GGA-PBEsol predicts that AgAu2AsS4 (Pmn21) has an enthalpy of formation of 0.02 eV per atom.
r²SCAN gives SnSi8C (R3m) (under an applied pressure of 3 GPa) a lattice constant a of 3.745 Å, a unit cell dimension c of 46.52 Å, a ρ of 3.134 g/cm³, an average nearest-neighbour interatomic distance of 2.227 Å, a shortest bond length from Si to its first coordination sphere of 1.876 Å and a longest Si bond length in the first coordination shell of 2.544 Å.
GGA-PBEsol predicts that Sr2Al2O5 (Immm) has an average electron effective mass of 0.48 mₑ.
PBE0 gives RbTaI6 (C2/m) a theoretical band-gap energy of 2.23 eV.
GGA-PBEsol predicts that MnFe14Si (Cmmm) (uniaxial strain ε = +1.5% along [100]) has a lattice constant a of 5.644 Å, a cell parameter along the b axis of 7.817 Å, a unit cell dimension c of 7.836 Å, a ρ of 8.309 g/cm³, an average nearest-neighbour interatomic distance of 2.405 Å and a shortest bond length from Si to its first coordination sphere of 2.410 Å.
r²SCAN gives Sc2Co3Sn2 (R3m) (with the lattice vectors of Ti2Co3Sn2) a theoretical band-gap energy of 0.00 eV.
LDA predicts that NiInSn (F-43m) has a DOS near EF (about ±0.2 eV) of 0.344 states/eV per atom and a Fermi-surface average of vF of 9.843 10⁵ m/s.
Experiment gives unstrained C10H14MgN4O8 (P-1) a volume of 9.69 Å³/atom (293 K, diffraction). HSE06+D3 predicts that C10H14MgN4O8 (P-1) (+1.5% biaxial strain in the (001) plane) has an average volume per atom of 9.4 Å^3/atom.
GW (G0W0@r²SCAN) predicts that SnTeS4 (P-1) (-0.5% biaxial strain in the (100) plane) has a theoretical minimum direct energy gap of 1.501 eV.
GGA-PBEsol predicts that Mg4CuGa (I422) (under an applied pressure of 2 GPa) has a DOS near EF (about ±0.2 eV) of 0.373 states/eV per atom.
PBEsol+SOC gives RuPd3 (Pm-3m) a DOS near EF (about ±0.2 eV) of 1.566 states/eV per atom.
GGA-PBEsol predicts that Nb4B2PtSe (P-6m2) has a DOS near EF (about ±0.2 eV) of 0.447 states/eV per atom.
SG4 predicts that BaTa4C6 (P4/mmm) (+2% strain along [110], no Poisson relaxation) has a DOS near EF (about ±0.4 eV) of 0.555 states/eV per atom, an E_strain of 4.335 meV per atom and a uniaxial stress (+ tensile, − compressive) of 4.848 GPa.
In the lab, unstrained SnO2 (rutile, P42/mnm) shows a band gap of 3.7 eV. HSE06@PBE gives SnO2 (I4/m) (+3.38% shear strain between [100] and [001]) a theoretical minimum direct energy gap of 3.749 eV.
PET-OMAD-S+D3(BJ) (machine-learned potential) gives C18H10S4 (P-1) an average volume per atom of 11.3 Å^3/atom.
SevenNet-l3i5 (machine-learned potential) gives Ni5GaP (P4/mmm) a modulus of rigidity (Hill average) of 61.79 GPa, an isotropic Young's modulus in the Voigt–Reuss–Hill (VRH) scheme of 167.1 GPa, a C11 of 252.6 GPa, a C12 of 145.7 GPa, a C13 of 162.6 GPa and a C33 of 251.4 GPa.